First-principles data

Formula, Symmetry, Method, Result, experimental value
triclinic Be₅Mg₂Se₂I₁₀, P1, HSE06, theoretical bandgap 4.35 eV, -
CI6Cl3, Cm, r2SCAN+D4, density 3.89 g cm⁻³; energy above the lowest-energy combination of other phases 95 meV/atom, -
hexagonal Pb₃La₅I, P6₃/mcm, r²SCAN, E_f -0.96 eV per atom, -
monoclinic HgK₄O₃, C2/m, DD-r2SCANH with spin-orbit coupling, E_g^dir − E_g (DD-r2SCANH) 0.10 eV, -
trigonal FePb₃Sb₈O₂₄, P-31m, r2SCAN+U+rVV10, density 6.78 g cm⁻³; energy above the lowest-energy combination of other phases 48 meV/atom, -
GdPdAuIn, P4/nmm, r²SCAN, elastic shear modulus 15 GPa; Young's modulus E 44 GPa, -
monoclinic GdBaRbH₆, Cc, r²SCAN, average volume per atom 15.9 A^3/atom, -
YInO3, Pnma, r²SCAN, average volume per atom 12.9 A^3/atom, YInO3 (P63cm): volume = 13.86 Å³/atom (diffraction)
Hg6Ge3Se11, P1, r²SCAN, density 6.64 g cm⁻³; energy above the lowest-energy combination of other phases 40 meV/atom; cohesive energy per atom 2.35 eV per atom, -
orthorhombic Mg₂PbO₄, Imma, r²SCAN, E_f -2.09 eV per atom, -
GdCuZn, Imm2, PBE, average volume per atom 19.4 A^3/atom, -
tetragonal Zn₄Mg₂La, P4/nmm, r²SCAN, average volume per atom 19.6 A^3/atom, -